Simulation summary

- monoclinic AcBiRb2S4 (P2/m): DFT-r2SCAN (remark: without LO-TO splitting) highest zone-center phonon frequency 256 cm-1
- C40 NbSi2 (P6422): SevenNet-0 (machine-learned potential) volume 14.8 Å³/atom; vs experiment: volume 14.60 Å³/atom (diffraction)
- orthorhombic Se4Te4VW3 (Pmm2): rVV10 lowest optical phonon at the zone centre (negative if imaginary) 19.77 cm⁻¹
- orthorhombic BeCdSSe (Pmm2): RS-DDH calculated smallest direct gap 2.614 eV